[PBE+D3(BJ)] In4Te3 (indium telluride) [No. 166], Pb on the In site (Pb_In) (next to 6 Te), 1/16 substitution (remark: doubtful: it includes the strain energy of another functional's geometry): substitution energy = -0.14 eV
[MACE-MPA-0 (machine-learned potential)] Cs3Sn2PbBr9 (cesium tin lead bromide) [No. 164]: volume per atom = 41.8 Å³/atom
[PBE+D2] CdZnTe2 (cadmium zinc telluride) [No. 122], (110) slab, slab thickness = 8.9 Å (remark: doubtful: it includes the strain energy of another functional's geometry): surface energy per unit area = 0.35 J/m²
[PBE+D3(BJ)] CaCl2 (calcium chloride) [No. 225], neutral vacant Ca site (Va_Ca), 24-site supercell, μ_Cl at the Cl-rich limit: E_form = 1.53 eV
[PBE] intermetallic ScCoSn [No. 69]: E_f = -0.27 eV/atom
[PBEsol] YNbO4 (yttrium niobium oxide) [No. 13], neutral vacant Nb site (Va_Nb), 24 atoms/cell (remark: doubtful): highest spin magnetic moment among all atomic sites = 0.753 Bohr magnetons
[MACE-MPA-0 (machine-learned potential)] intermetallic YAuPb [No. 216]: volume per atom = 26.9 Å³/atom [experimental value: volume 25.39 Å³/atom (diffraction)]
[PBEsol] In3GaO6 (indium gallium oxide) [No. 146], Zr on the In site (Zr_In) (site 3 of 3), 1/12 substitution: cell parameter a = 5.410 Å, unit-cell parameter c = 14.28 Å, mean distance between the dopant and its 6 nearest neighbours = 2.126 Å, change in average atomic volume = 1.031 %
[r²SCAN+rVV10] Ca2FeO3Cl [No. 129], two-dimensional (2D) nanosheet, 1L: theoretical band gap = 0.00 eV [experimental value: bulk Ca2FeO3Cl (P4/nmm): band gap 2.19 eV (ellipsometry)]
[PBEsol] FeTi2S4 [C2/m]: cell parameter a = 12.24 Å, cell length b = 3.319 Å, unit-cell parameter c = 5.671 Å, mass per unit volume = 4.527 g/cc, nearest-neighbor distance averaged over all atoms = 2.294 Å, β (conventional cell) = 117.0 deg [experimental value: a = 12.943, b = 3.437, c = 5.953 Å (powder, on the paper's own axes), density 3.95 g/cm³ (heideite)]
[LDA+U] TiO2-II [Pbcn], (001) surface, 9.8 Å film: theoretical band gap = 2.81 eV [experimental value: TiO2 (Pbcn): optical gap 3.18 eV (nanostructure, roughly, taken as an indirect gap, at an unstated temperature, by EELS and diffuse reflectance, on a nanocrystalline powder)]
[LDA] Al2PAs [No. 166], neutral antisite P on the Al sublattice (P_Al), 52 atoms/cell: N(E) within ~0.4 eV of EF = 0.326 states/eV per atom
[r2SCAN] In4Ga3AlN8 (indium gallium aluminum nitride) [No. 156], neutral In self-interstitial (In_i), 48 atoms/cell (remark: doubtful: the cell, or its vacuum, may be too small for this result): largest host-atom relaxation distance = 1.938 Å
[LDA] V4GaS8 (vanadium gallium sulfide) [No. 216]: magnetic moment = 0.00 μB per atom [experimental value: saturation moment per atom 0.062 μB]
[r2SCAN] HfTa2C3 (hafnium tantalum carbide) [No. 71], (010) slab, slab thickness = 6.7 Å: nearest-neighbor distance averaged over all atoms = 2.187 Å, slab thickness between the outermost nuclei = 4.620 Å, min. internuclear distance = 2.089 Å
[PBE] ScTaB2 [Pmn21], (100) surface, 7.8 Å film: N(E) within ~0.2 eV of EF = 0.432 states/eV per atom
[r²SCAN+D3(BJ)] Hf2ZrTiS8 (hafnium zirconium titanium sulfide) [No. 10], two-dimensional (2D) nanosheet, 2 layers thick: electron affinity (EA) = 5.63 eV
[MACE-MPA-0 (machine-learned potential)] Eu2Pt2Al5Ga [Amm2]: polycrystalline shear modulus in the Voigt-Reuss-Hill approximation = 37.70 GPa, polycrystalline Young's modulus (Hill) = 97.21 GPa, highest Gamma-point phonon wavenumber of the calculated cell = 324.8 cm^-1, E_mix (ref. EuPtGa3 and EuPtAl3, both I4mm) = -26.47 meV per atom
[PBEsol] GeSi3 [No. 10]: cell parameter a = 6.393 Å, cell length b = 3.879 Å, unit-cell parameter c = 6.695 Å
[r²SCAN+D3(BJ)] ScTaS6 [Pm]: E_f = -1.21 eV/atom
[SevenNet-l3i5+D3(BJ) (machine-learned potential)] InGaO3 [R-3], (0001) surface, 9.4 Å film: surface energy per unit area = 1.29 J/m²
[optB88-vdW] Ga2Se2Te [No. 166], two-dimensional (2D) nanosheet, 2 layers thick: N(E) within ~0.2 eV of EF = 0.283 states/eV per atom
[PBE] Al4Sb2AsP [No. 111], Mg on the Al site (Mg_Al), 1/16 substitution: cell parameter a = 5.888 Å, unit-cell parameter c = 6.027 Å, mean distance between the dopant and its 4 nearest neighbours = 2.677 Å, change in average atomic volume = 0.606 %
[HSE06@PBE] HfGeTe4 [Cmc21], (110) surface, 3.8 Å film: valence band maximum below the vacuum level = 5.37 eV
[LDA] hcp Ge [P63/mmc]: N(E) within ~0.2 eV of EF = 0.419 states/eV per atom, average electron speed at the Fermi level = 14.56 10⁵ m/s
[PBEsol] AlSb (aluminum antimonide) [No. 156], at a (0001) biaxial strain of -0.75%: theoretical largest spacing between adjacent energy levels near the Fermi level = 1.048 eV, theoretical electronic gap between occupied and empty levels = 1.048 eV [experimental value: unstrained AlSb (phase not stated): band gap 1.6 eV (indirect, conduction minimum near X)]
[PBE] InGaNAs, slab model of the (11-20) surface, thickness t ≈ 8 Å (ordered-cell indices), P substitution at the outermost As sites: nearest-neighbor distance averaged over all atoms = 2.085 Å, separation of the outermost nuclei along the surface normal = 6.540 Å, distance from a substituted site to the nearest host atom in the film = 2.314 Å
[PBEsol] Co2TiSnO6 (cobalt titanium tin oxide) [No. 146]: mass per unit volume = 5.979 g/cc, nearest-neighbor distance averaged over all atoms = 1.963 Å, cell parameter a = 5.126 Å, unit-cell parameter c = 13.93 Å, avg. distance from Co to its 6 NNs = 2.076 Å
[MACE-MPA-0 (machine-learned potential)] MgScPtSi (magnesium scandium platinum silicide) [No. 186], (10-10) slab, slab thickness = 11.2 Å: surface energy per unit area = 1.24 J/m²
[SevenNet-l3i5 (machine-learned potential)] IrCS4 [No. 14]: lowest zone-center optical phonon frequency (negative if imaginary) = 45.23 cm^-1
[PBEsol] HgCdTe2 (mercury cadmium telluride) [No. 122]: mass per unit volume = 6.871 g/cc, nearest-neighbor distance averaged over all atoms = 2.813 Å, cell parameter a = 6.498 Å, unit-cell parameter c = 13.01 Å, avg. distance from Hg to its 4 NNs = 2.818 Å
[PBEsol] CuGaSSe [No. 24], neutral antisite Ga on the S sublattice (Ga_S), 32-atom simulation cell, with respect to the elemental phases: E_form = 2.61 eV